First-principles data

α-AlH3, -0.8% (0001) biaxial strain / GW (G0W0 from PBE) / theoretical direct band gap: 4.394 eV [experimental value: unstrained AlH3 (R-3c): optical gap = 3.72 eV (powder, UV-vis diffuse reflectance absorption edge)]
YScGaN3 [P3m1] / B3LYP / theoretical direct band gap: 3.402 eV
BPO4 [P3_121], 15 GPa / DFT-PBEsol / theoretical direct band gap: 7.932 eV
Sn2GeSi3N8 [Pm], -2.4% uniaxial deformation along [001] / PBE+D3 / theoretical direct band gap: 2.017 eV
w-BN, +1% (10-10) biaxial strain / GW (G0W0 from PBE) / theoretical direct band gap: 10.11 eV [experimental value: BN (hexagonal (h-BN), P63/mmc): smallest direct gap = 6.4 eV (film, 300 K, photocurrent spectroscopy)]
CsPbBr3 [Amm2], +2.4% uniaxial deformation along [010] / DFT-PBEsol / theoretical direct band gap: 1.743 eV
KInP2S7 [C2] / HSE06@PBE / theoretical direct band gap: 3.127 eV
BaAlSiH [P3m1] / DFT (LDA) / theoretical direct band gap: 1.231 eV
InGa2N3 [P3m1] / DFT-PBEsol / theoretical direct band gap: 0.430 eV
rock-salt RbH [Fm-3m] / GW (G0W0 from PBE) / theoretical direct band gap: 5.221 eV [experimental value: band gap = 4.91 eV (powder, optical transmission)]
TaNbO5 [Cm] / GLLB-SC / theoretical direct band gap: 5.122 eV
ZrSn4S10 [P-3m1], -0.8% (0001) biaxial strain / HSE06@PBE / theoretical direct band gap: 2.318 eV
W2SnS5Se, two-dimensional (2D) nanosheet / HSE06@PBE / theoretical direct band gap: 0.796 eV
Ge2ZrTiO6 [Amm2] / DFT-PBE / theoretical direct band gap: 2.552 eV
ordered SnS1.8Se0.2 [P3m1] / PBE+D3(BJ) / theoretical direct band gap: 1.206 eV
ordered Ge0.75Si0.25 [R3m] / DFT-PBEsol / theoretical direct band gap: 0.336 eV
orthorhombic MgSiN2 [Pna21], +1% biaxial strain in the (010) plane / HSE06+D4 / theoretical direct band gap: 5.801 eV [experimental value: MgSiN2 (Pna21): smallest direct gap = 6.35 eV (film, optical transmittance)]
AgCuAl2S4 [I-4] / HSE03 / theoretical direct band gap: 2.813 eV
CsCl-type CsI [Pm-3m], -2.4% biaxial strain in the (110) plane / DFT-PBEsol / theoretical direct band gap: 3.710 eV [experimental value: unstrained CsI (Pm-3m): band gap = 6.2 eV]
As2Sb2S3Te3 [Cm] / HSE06@PBE (remark: doubtful: the step to a band edge, which was taken from another method's bands, may not hold here) / theoretical direct band gap: 0.395 eV
Mg3ZnSe4 [Cmmm] / DFT-PBE / theoretical direct band gap: 0.692 eV
Li8GeO6 [P6_3cm] / PBE0@PBE / theoretical direct band gap: 6.180 eV
HgMg3S3Se [P3m1] / DFT-PBE / theoretical direct band gap: 0.804 eV
HfSSe [P3m1], +0.5% (0001) biaxial strain / DFT-HSE06 / theoretical direct band gap: 2.407 eV